Calculated properties

Li2MgZnN2 (space group R3m, No. 160); DFT (PBEsol); V/N: 9.9 Å³ per atom
PbCd2SeTe2 (space group Cm, No. 8); DFT (r2SCAN); formation enthalpy: -0.51 eV/atom
TiAl2Si (space group I4/mmm, No. 139), on the lattice of ZrAl2Si; DFT (PBEsol); average distance from each atom to its closest neighbor: 2.705 Å; mean distance d_avg of the 12 nearest atoms from the Ti site: 2.869 Å
Ag2B2Te3Se (space group C2); hybrid DFT (HSE06); theoretical electronic band gap: 1.83 eV
scheelite CaWO4; PET-OMat-S (machine-learned potential) (remark: without LO-TO splitting); top zone-centre optical mode: 854 cm⁻¹; vs experiment: highest zone-centre phonon = 911 cm⁻¹ (room-temperature Raman scattering)
BAl3AsSb3 (space group R3m, No. 160); DFT (PBEsol); lowest optical-branch frequency at the BZ center (negative for an imaginary mode): 43.62 cm⁻¹
MgB2GeO6 (space group R-3), +4.5% biaxial strain in the (11-20) plane, other dimensions held; TASK; theoretical minimum vertical band gap: 5.728 eV
Ag2Au (space group I4/mmm); MACE-MPA-0 (machine-learned potential); lowest optical-branch frequency at the BZ center (negative for an imaginary mode): 70.66 cm⁻¹